Mg5 O7 Zn2 (space group C2/m) by GGA-PBE -> lowest q = 0 optical phonon frequency ν<sub>opt</sub> (minus sign if imaginary) 126.6 1/cm
Cu2 Ga1 In1 O4 (space group P-3m1), +2% strain along the [0001] axis, no transverse cell relaxation by GGA-PBEsol -> mean distance to the closest neighbouring atom 1.924 Å, shortest In–neighbor distance in the first coordination shell 2.162 Å, longest In–X distance (X = first-shell neighbor) 2.162 Å
Al4 Co1 Ni3 (space group Pm) by GGA-PBE -> calculated band gap E<sub>g</sub> 0.00 eV
Al2AsSb (space group P3m1) by PET-MAD-S 1.6 (machine-learned potential) (remark: without LO-TO splitting) -> highest Γ-point phonon frequency 351 1/cm
Na2 Nb1 O6 Ta1 (space group R3) by GGA-PBE -> atomic volume 12.3 A^3/atom
Cl2 Zn1, 2D sheet, isotropic in-plane strain of +1% by GGA-PBE -> lowest q = 0 optical phonon frequency ν<sub>opt</sub> (minus sign if imaginary) 110.0 1/cm
alpha-Al<sub>2</sub>O<sub>3</sub> (space group R-3c), at p = 6 GPa by rigid-ion Morse (force field) -> atomic volume 8.2 A^3/atom [observed: Al2O3 (R-3c) at ambient pressure: volume 8.53 Å³/atom (diffraction)]
Ni (space group Fm-3m) by r2SCAN+rVV10 -> net magnetization 0.72 μ_B/atom [observed: saturation moment per atom 0.616 μB (fcc, ground state, T = 0)]
Al4 As3 Sb1 (space group P-43m), ε<sub>biax</sub> = +1.5% in the (001) plane by PET-MAD-S 1.6 (machine-learned potential) -> elastic strain energy 3.001 meV per atom, mean in-plane normal stress in the tension-positive convention 1.339 GPa
coesite (SiO<sub>2</sub>) (space group C2/c), (001)-plane biaxial strain: -4.5%, cell clamped out of plane by Vashishta (force field) -> lowest q = 0 optical phonon frequency ν<sub>opt</sub> (minus sign if imaginary) 72.12 1/cm
Nb1 Ti1 (space group Cmmm) by PW91 -> density of states within about 0.4 eV of the Fermi energy 1.620 states/eV per atom
MgCu2O3 (space group P3m1) by GGA-PBE -> ΔH<sub>f</sub> -1.15 eV atom⁻¹
Al2 In1 N4 Y1 (space group Pmm2), fixed InScAl<sub>2</sub>N<sub>4</sub> cell by PBE0 -> calculated band gap E<sub>g</sub> 2.68 eV
In3AsSb2 (space group Imm2) by GGA-PBEsol -> lattice parameter a 4.515 Å, b-axis lattice constant 13.54 Å, unit cell dimension c 6.364 Å, density 5.660 g cm⁻³, mean distance to the closest neighbouring atom 2.703 Å
shandite-type Co<sub>3</sub>InSnS<sub>2</sub>, ε<sub>biax</sub> = +3% in the (11-20) plane by GGA-PBE -> out-of-plane strain normal to (11-20) -1.514 %
Ge1 O8 Si3 (space group C2/m), ε<sub>biax</sub> = +0.75% in the (010) plane by GGA-PBE -> effective mass of electrons 0.41 m_0
Mn1 O1 Te1 Zn1 (space group P3m1), ε<sub>biax</sub> = +1% in the (0001) plane by GGA-PBE -> lattice parameter a 3.950 Å, unit cell dimension c 6.191 Å, density 5.238 g cm⁻³, mean distance to the closest neighbouring atom 2.198 Å, shortest Te–neighbor distance in the first coordination shell 2.573 Å, longest Te–X distance (X = first-shell neighbor) 2.807 Å
Fe4 Sc1 Ta1 (space group P-6m2), FM by GGA-PBEsol -> atomic volume 12.9 A^3/atom
K2SeO (space group P63mc), -1.6% uniaxial strain along [0001] by DFT-LDA -> atomic volume 22.5 A^3/atom
Fe1 I1 P1 (space group Pmn2<sub>1</sub>), +2% strain along the [010] axis, no transverse cell relaxation by PBEsol+U -> elastic strain energy 3.111 meV per atom, uniaxial tensile stress (negative in compression) 2.821 GPa
Al1 I2 Pd5, 2D sheet, uniaxial ΔL/L<sub>0</sub> = -0.75% along the in-plane direction orthogonal to a shortest lattice vector by MACE-MPA-0 (machine-learned potential) -> elastic strain energy 0.257 meV per atom, uniaxial membrane stress (negative in compression) -0.518 N/m
Al1 In1 Sb2 (space group P-4m2), ε<sub>biax</sub> = -1.5% in the (001) plane by PET-MAD-S 1.6 (machine-learned potential) -> lowest q = 0 optical phonon frequency ν<sub>opt</sub> (minus sign if imaginary) 46.25 1/cm
Ba1 O2 S1 Ti1 (space group P4/mmm) by PBE+U -> calculated band gap E<sub>g</sub> 0.90 eV
FeCo2Ni (space group P4/mmm) by GGA-PBEsol -> density 9.030 g cm⁻³, mean distance to the closest neighbouring atom 2.465 Å, lattice parameter a 3.486 Å, unit cell dimension c 3.518 Å, mean distance between the nickel site and the 12 closest atoms 2.472 Å